Simulation summary

formula; symmetry; case; functional; remark; result; expt.
AlBN2; -; slab cut parallel to the (11-20) plane, ~7 Å thick; GGA-PBE; -; E_vac − E_VBM 4.96 eV; -
NaIn2; P6/mmm; (10-11) surface, 13.8 Å film; GGA-PBEsol; doubtful: it includes the strain energy of another functional's geometry; specific surface energy 0.40 J m-2; -
thorium digermanide; I4_1/amd, tetragonal; (110)-oriented surface, film 7.1 angstroms in thickness; GGA-PBEsol; -; near-Fermi-level density of states (DOS, window half-width ≈ 0.2 eV) 0.535 states/eV per atom; -
S3SeVW; P3m1, trigonal; Cl at the Se position, x_Cl = 11.1%; PBE+D3(BJ); -; "cell length a 3.173 Å; lattice parameter c 12.10 Å; mean distance between the dopant and its 3 nearest neighbours 2.403 Å; ΔV/V (per-atom volumes) -0.287 %"; -
ordered Mg0.5Zn0.5F2; P-42_1m, tetragonal; (100)-oriented surface, film 4.7 angstroms in thickness; GGA-PBE; -; specific surface energy 0.51 J m-2; -
Al4CuGaO8; F-43m, cubic; neutral vacant O site (next to 3 Al and 1 Ga), supercell of 28 atoms; LDA; -; near-Fermi-level density of states (DOS, window half-width ≈ 0.4 eV) 0.052 states/eV per atom; -
ordered HfTaS2Te0.5Se1.5; -; isolated sheet; GGA-PBE; doubtful; near-Fermi-level density of states (DOS, window half-width ≈ 0.4 eV) 0.381 states/eV per atom; -
B4N2AsP; R3m; (11-20) surface, 7.4 Å film; LDA; -; near-Fermi-level density of states (DOS, window half-width ≈ 0.2 eV) 0.060 states/eV per atom; -
Br6Cs2MgTi; P-3m1, trigonal; -; GGA-PBE; -; ΔEf -1.61 eV per atom; -
AlGaO3; R32, rhombohedral; -; HSE06@PBE; -; "computed largest eigenvalue gap in the neighborhood of the Fermi level 5.849 eV; computed E_LUMO − E_HOMO 5.849 eV"; AlGaO3 (alloy, R-3c): band gap = 6.45 eV (film, XPS energy-loss onset)
alpha-quartz silicon dioxide; -; (0001)-oriented surface, film 5.5 angstroms in thickness; r²SCAN; -; electron affinity (EA) 4.59 eV; SiO2 (amorphous): electron affinity = 0.9 eV (300 K, approximate)
WMoS2Se2; Cm; sheet, 2 layers; PBE+D3(BJ); -; hole effective mass (harmonic mean over directions) 1.119 m_e; -
HfO5W; C2, monoclinic; neutral vacant O site (next to 2 W), supercell of 28 atoms; GGA-PBEsol; doubtful: the cell isn't fully relaxed; "M_tot per cell 0.839 Bohr magnetons; maximum local spin moment 0.394 Bohr magnetons"; -
Ga2MnTi; Pmmm, orthorhombic; -; GGA-PBEsol; -; "cell length a 2.720 Å; cell length b 3.778 Å; lattice parameter c 5.499 Å; ρ_calc 7.119 g/cm^3; average nearest-neighbor distance ⟨dNN⟩ 2.646 Å; closest atom–atom distance 2.599 Å"; -
FeB-type hafnium monosilicide; -; (001)-oriented surface, film 7.8 angstroms in thickness; PET-OMat-S (machine-learned potential); -; specific surface energy 2.21 J m-2; -
WSSe; P-3m1; As substituting for S, under +1.5% of biaxial strain in the (0001) plane (on the ordered crystal's own axes), 1 in 8; TPSS; -; "computed largest eigenvalue gap in the neighborhood of the Fermi level 0.403 eV; computed E_LUMO − E_HOMO 0.000 eV"; WSSe (P3m1): optical gap = 1.9 eV (film, 1 layer, 0 K, photoluminescence)
La2FeCoSi2; P-4m2; neutral Si-on-Fe antisite, 24-atom cell; revPBE; -; "near-Fermi-level density of states (DOS, window half-width ≈ 0.4 eV) 0.671 states/eV per atom; spin polarization ratio near the Fermi energy 4.56 %; M_tot per cell 0.508 Bohr magnetons; maximum local spin moment 0.124 Bohr magnetons"; -
copper(II) oxide; P4_2/mmc, tetragonal; (101)-oriented surface, film 5.1 angstroms in thickness; GGA-PBE; -; near-Fermi-level density of states (DOS, window half-width ≈ 0.2 eV) 0.674 states/eV per atom; -
wurtzite InSb; P63mc; (11-20) surface, 7.0 Å film; GGA-PBEsol; doubtful: it includes the strain energy of another functional's geometry; specific surface energy 0.41 J m-2; -
WC-type molybdenum monocarbide; -; (11-20)-oriented surface, film 5.8 angstroms in thickness; GGA-PBEsol; doubtful: it includes the strain energy of another functional's geometry; specific surface energy 3.67 J m-2; -
ordered Ge0.5SiSn0.5C; P3m1, trigonal; neutral vacant Ge site, supercell size: 24 atoms, reference: pure elements; GGA-PBEsol; doubtful; formation energy 0.11 eV; -
SiGe3O8; P3; -; MACE-MPA-0+D3(BJ) (machine-learned potential); -; average volume per atom 17.3 A^3/atom; -
SiSSe; P3m1; sheet, 2 layers; r2SCAN+D3(BJ); -; cleavage energy 0.34 J m-2; -
Ti; P6/mmm; (11-20) surface, 6.8 Å film; GGA-PBEsol; -; work function 4.46 eV; Ti (P63/mmc): work function = 4.33 eV